B8 barium oxide, +2% biaxial (10-10) strain at constant perpendicular cell length
functional: PET-OMAD-S+D3(BJ) (machine-learned potential)
lowest optical phonon at the zone centre (negative if imaginary): 78.23 cm⁻¹

B2 MgAu (space group Pm-3m, No. 221), (001)-plane biaxial strain: +0.75%
functional: SOGGA
volume: 17.1 Å³/atom
lab value: unstrained MgAu (Pm-3m): volume 17.48 Å³/atom (diffraction)

tetragonal GaAlMnTi (space group I4/mmm, No. 139)
functional: MACE-MPA-0 (machine-learned potential)
shear modulus (Hill average): 65.24 GPa
Young's modulus (Hill average): 165.9 GPa
highest zone-centre vibration of the computed cell: 277.2 cm⁻¹
energy of mixing from TiMnAl2 and TiMnGa2 in the P4/mmm structure: 0.023 meV/atom
Poisson's ratio (Hill average): 0.271
longitudinal speed of sound in a polycrystal: 6.094 km/s

hexagonal NbLaSi3 (space group P63/mmc, No. 194)
functional: r²SCAN
formation energy: -0.68 eV/atom

CdCN2 (space group I-42d), -1.5% biaxial strain in the (100) plane
functional: PET-OMAD-S+D3(BJ) (machine-learned potential)
remark: without LO-TO splitting
highest zone-center phonon: 2081 cm-1

monoclinic ZnAuPd (space group Cm, No. 8), -2.25% biaxial (001) strain at constant perpendicular cell length
functional: GGA-PBEsol
density of states within about 0.2 eV of the Fermi level: 0.212 states/eV per atom
energy relative to the unstrained cell: 19.00 meV/atom
mean in-plane stress, positive in tension: -9.656 GPa

ZrNbP2 (space group R3m)
functional: r²SCAN
volume: 17.4 Å³/atom

triclinic In3TlH4Te4 (space group P1, No. 1)
functional: MACE-MPA-0+D3(BJ) (machine-learned potential)
remark: doubtful: it relaxed to a cell whose proportions differ from the given one's by over 8%
formation energy: -0.16 eV/atom

orthorhombic Al3CuRu2 (space group Cmmm, No. 65), 5 GPa
functional: r²SCAN
remark: without LO-TO splitting
highest zone-center phonon: 409 cm-1

tetragonal AlNO4 (space group I-4, No. 82)
functional: GGA-PBEsol
shear modulus (Hill average): 27.13 GPa
Young's modulus (Hill average): 69.14 GPa
elastic constant C11: 100.4 GPa
elastic constant C12: 10.80 GPa
elastic constant C13: 42.96 GPa

orthorhombic Ni4TaHfSi4 (space group Cmmm, No. 65), 5 GPa
functional: HSE
lowest optical phonon at the zone centre (negative if imaginary): 106.5 cm⁻¹

monoclinic ordered Ta0.5Nb0.5Si2 (space group Cm, No. 8)
functional: GGA-PBEsol
lowest optical phonon at the zone centre (negative if imaginary): 63.37 cm⁻¹

tetragonal Zn2YGe (space group P4/mmm, No. 123), (001)-plane biaxial strain: +1.6%
functional: r²SCAN
density of states within about 0.2 eV of the Fermi level: 0.273 states/eV per atom
mean Fermi velocity: 9.596 10⁵ m/s
energy relative to the unstrained cell: 5.572 meV/atom
mean in-plane stress, positive in tension: 2.927 GPa

rhombohedral TlLi2PBr6 (space group R-3, No. 148)
functional: HSE
calculated smallest direct gap: 2.853 eV

triclinic potassium tribromide (space group P-1, No. 2)
functional: HSE
calculated band gap: 2.70 eV

orthorhombic V2MgO5 (space group Cmcm, No. 63)
functional: HISS
calculated band gap: 4.84 eV

CaCuTeF (space group P4/nmm)
functional: PBEsol+SOC
bulk modulus: 64 GPa

tetragonal CuPdAsS (space group P4/nmm, No. 129)
functional: MACE-MPA-0 (machine-learned potential)
remark: without LO-TO splitting
highest zone-center phonon: 307 cm-1

monoclinic Ga2TeS4 (space group C2/m, No. 12)
functional: DFT-LDA
formation energy: -0.54 eV/atom

hexagonal CaSrOTe (space group P63mc, No. 186)
functional: vdW-DF2
bulk modulus: 39 GPa

MgPb4S5 (space group Immm)
functional: PET-MAD-S 1.6 (machine-learned potential)
volume: 25.1 Å³/atom

HfTa2Zr3N6 (space group P-6m2)
functional: HISS
calculated band gap: 0.00 eV

orthorhombic NiCoTaHf (space group Amm2, No. 38)
functional: rev-vdW-DF2
formation energy: -0.38 eV/atom

hexagonal Sn2Al3PtCa3 (space group P-62m, No. 189)
functional: WC
calculated band gap: 0.00 eV